First-principles data

With DFT (r2SCAN), we obtain for the (100) surface plane of NaAuO2 (sodium aurate) (space group Cmcm) (film 9.0 angstroms in thickness) a computed band gap of 0.95 eV. With DFT (LDA), we obtain for Ti2ZrMoC4 (space group R3m) a computed band gap of 0.00 eV. Calculations on the (010) surface plane of La3Pd3Ge (space group Imm2) (film 10.8 angstroms in thickness) with DFT (r2SCAN) yield a computed band gap of 0.00 eV. Calculations on the (100) surface plane of BaPt2As2 (space group I4/mmm) (film 4.5 angstroms in thickness) with DFT (LDA) yield a computed band gap of 0.00 eV. With hybrid DFT (HSE06), we obtain for the (110) surface plane of FeNi5 (space group P4/mmm) (film 10.4 angstroms in thickness) a computed band gap of 0.00 eV. Calculations on a (100)-oriented film of CoPt2Ni (thickness ≈ 9 Å, indexed as {110} in the underlying tetragonal cell, Sn substituted for the outermost Pt) with hybrid DFT (HSE06) yield a computed band gap of 0.00 eV. Calculations on the (001) surface of KGaSe2 (space group C2/c) (16.1 Å film) with hybrid DFT (HSE06) yield a computed band gap of 3.44 eV. With hybrid DFT (HSE06), we obtain for Mg3PdAu (space group Cmcm) a computed band gap of 0.00 eV. Calculations on the (100) surface plane of HfPt2Cu (space group I4/mmm) (film 5.9 angstroms in thickness) with DFT-PBEsol yield a computed band gap of 0.00 eV. Calculations on the (100) surface of Ni4Au2Sn7 (space group C2/m) (13.2 Å film) with WC yield a computed band gap of 0.00 eV. With DFT (LDA), we obtain for Ti2TaMoS8 (space group Imm2) a computed band gap of 0.00 eV. With HSE06+D3, we obtain for Ca2CdI6 (space group C2/m) a computed band gap of 3.53 eV. With hybrid DFT (HSE06), we obtain for the (101) surface plane of Mg4SnSb (space group P4/mmm) (film 3.9 angstroms in thickness) a computed band gap of 0.00 eV. Calculations on Rb2In2As2O (space group C2/m) with DFT-PBEsol yield a computed band gap of 0.79 eV. Calculations on the (001) surface plane of Pd2AsSe (space group P21/c) (film 5.7 angstroms in thickness) with hybrid DFT (HSE06) yield a computed band gap of 0.00 eV. With DFT (r2SCAN), we obtain for Ba3Mg3Au6Zn2Cd (space group C2) a computed band gap of 0.00 eV. Calculations on BeGeN2 (space group Pna21) with hybrid DFT (HSE06) yield a computed band gap of 5.09 eV. When BeGeN2 (Pmc21) is measured, the band gap is 4.9 eV (powder, diffuse reflectance). Calculations on Cr2TiHf2N5 (space group Imm2) with DFT (r2SCAN) yield a computed band gap of 0.00 eV. Calculations on the (010) surface plane of Zr2CoSi (space group Pmc21) (film 5.3 angstroms in thickness) with r2SCAN+rVV10 yield a computed band gap of 0.00 eV. With vdW-DF-cx, we obtain for Mn4BrClI10 (space group Imm2) a computed band gap of 0.00 eV. With hybrid DFT (HSE06), we obtain for the (100) surface plane of BaPdP (space group I41md) (film 8.7 angstroms in thickness) a computed band gap of 0.00 eV. With DFT (r2SCAN), we obtain for Cu2RhTi3 (space group P4/mmm) a computed band gap of 0.00 eV. With hybrid DFT (HSE06), we obtain for the (11-20) surface plane of HgZnSeTe (space group P3m1) (film 6.4 angstroms in thickness) a computed band gap of 2.12 eV. With hybrid DFT (HSE06), we obtain for a two-dimensional (2D) nanosheet of Sn2HfF8 (space group C2/m) (N = 2 layers) a computed band gap of 5.53 eV. With r2SCAN+SOC, we obtain for the (010) surface plane of CeSi (cerium monosilicide) (space group Pnma) (film 3.8 angstroms in thickness) a computed band gap of 0.24 eV. In experiments on bulk CeSi (FeB type, Pnma), the band gap is 0 eV (a metal, no gap). With hybrid DFT (HSE06), we obtain for the (110) surface plane of YTaIr2Sb2 (space group Pmn21) (film 12.0 angstroms in thickness) a computed band gap of 0.50 eV. Calculations on HfNb2N (space group P4/nmm) with mBEEF yield a computed band gap of 0.00 eV. Calculations on TaPtIn (space group F-43m) with r2SCAN+SOC yield a computed band gap of 1.16 eV. With hybrid DFT (HSE06), we obtain for the (100) surface of TaNbN2 (space group Imm2) (8.7 Å film) a computed band gap of 0.00 eV. With hybrid DFT (HSE06), we obtain for CeRhP (space group I41md) a computed band gap of 0.00 eV. Calculations on a (100) film of CaScTaIr2 (about 9 Å thick, with Rh for the outermost Ir) with DFT (LDA) yield a computed band gap of 0.00 eV. Calculations on BaCdS2 (space group Pnma) with hybrid DFT (HSE06) yield a computed band gap of 2.70 eV.